InSn (Cmme), -4.5% biaxial strain in the (100) plane by PBE => volume 28 Å³ per atom
KScSn<sub>2</sub>O<sub>6</sub> (Amm2) by SevenNet-0+D3(BJ) (machine-learned potential) => formation energy -2.1 eV per atom
rock-salt hafnium mononitride by PBE => lattice constant a 4.544 Å, density 13.63 g/cm³, mean distance to the nearest neighbour 2.272 Å, shortest distance from N to its first shell of neighbours 2.272 Å, longest distance from N to its first shell of neighbours 2.272 Å; vs experimental value: a = 4.526 Å (cubic), density = 14 g/cm³ (theoretical density)
LiAsSe2 (Cc) by HSE06@PBE => calculated band gap 0.7 eV; vs experimental value: band gap = 1.06 eV (powder)